Simulation summary

According to r2SCAN+rVV10, triclinic FeAgBa$_{3}$S$_{5}$ [#2] has a volume of 26.7 Å³ per atom. At the HSE06 level, LiCaF3 [R3c] shows a calculated E$_{g}$^dir of 9.66 eV. At the GW (G0W0@r2SCAN) level, hexagonal Li$_{3}$As (lithium arsenide) [#194] shows a calculated electronic band gap of 1.77 eV. According to PBE, ZnBeO2 [Pna21] has a crystal density of 4.75 g cm⁻³, a formation energy with respect to competing phases of 33 meV atom⁻¹ and a crystal binding energy relative to isolated atoms of 4.82 eV atom⁻¹. When LiNiO2 (R-3m) is measured, the band gap is 0.4 eV (powder). At the r2SCAN+U level, monoclinic LiNiO$_{2}$ (lithium nickelate) [#5] shows a calculated E$_{g}$^dir of 0.55 eV. According to r2SCAN+U+rVV10, VCl4 [I222] has a formation enthalpy of -1.21 eV atom⁻¹. As measured, LiNiPO4 (Pnma) has an ordered moment of 2.2 μB (for Ni, give or take 0.2, at 5 K, by neutron diffraction, on a single crystal). According to r²SCAN, LiNiPO4 [Cmcm] has a site magnetic moment (max.) of 1.68 μ_B, a magnetisation μ$_{0M}$ of 0.00 T and a min(E$_{non}$-FM) − E$_{FM}$ of -11 meV per magnetic atom. According to PBE, rhombohedral TiMgN$_{2}$ [#166] has an elastic shear modulus of 152.9 GPa and a Young's modulus (Y) of 366 GPa. At the r²SCAN level, orthorhombic ordered HfI$_{0.5}$Cl$_{2.5}$ [#38] shows a crystal density of 4.37 g cm⁻³, a formation energy with respect to competing phases of 30 meV atom⁻¹ and a crystal binding energy relative to isolated atoms of 4.37 eV atom⁻¹. At the HSE06 level, Al3O4F [Cc] shows a calculated electronic band gap of 7.46 eV. According to r²SCAN, orthorhombic YP$_{2}$ [#62] has a formation enthalpy of -1.05 eV atom⁻¹. According to r²SCAN, hexagonal BiCuYb [#186] has a volume of 23.1 Å³ per atom.